Simulation summary

Crystal & Symmetry & System & expt. & Functional & Remark & Result \\
\hline
tetragonal Ag$_{5}$Hf$_{2}$ & I4/mmm, No. 139 & - & - & WC & doubtful: it includes the strain energy of another functional's geometry & E$_{form}$ 0.0 eV/atom \\
monoclinic AlScGa$_{2}$O$_{6}$ & C2/m, No. 12 & - & - & DFT (PBEsol) & - & E$_{form}$ -2.5 eV/atom \\
L12 GaFe$_{3}$ & Pm$\bar{3}$m, No. 221 & uniaxial strain ∥ [111]: -1.5% & - & r2SCAN+rVV10 & - & magnetic moment 1.8 μ_B/atom \\
rhombohedral TbOF & - & - & a = 3.844, c = 19.13 Å (rhombohedral, hexagonal axes); TbOF (phase not stated): density = 7.89 g/cm³ & DFT (PBEsol) & - & lattice parameter a 3.800 Å; unit-cell parameter c 19.10 Å; calculated density 8.089 g cm⁻³; ⟨d$_{NN}$⟩ 2.322 Å \\
rhombohedral SbInPAs & R3m, No. 160 & pressurized to 4 GPa & - & r2SCAN+rVV10 & - & relative volume variation -9.908 % \\
ScSb & P213 & - & ScSb (Fm-3m): formation enthalpy = -224 kJ/mol (298 K, direct synthesis calorimetry) & PBEsol+SOC & doubtful: it includes the strain energy of another functional's geometry & E$_{form}$ -0.8 eV/atom \\
tetragonal SnMgCs$_{2}$P$_{2}$ & P$\bar{4}$m2, No. 115 & - & - & PET-OMat-S (machine-learned potential) & - & C11 16.26 GPa; C12 16.24 GPa; C13 -0.86 GPa; C33 -2.55 GPa; C44 0.10 GPa \\
rhombohedral Pd$_{4}$BaO$_{8}$ & R$\bar{3}$m, No. 166 & in the unit cell of BaNi$_{4}$O$_{8}$ & - & DFT (r2SCAN) & - & ⟨d$_{NN}$⟩ 2.019 Å; mean distance d$_{avg}$ of the 6 nearest atoms from the Pd site 2.020 Å \\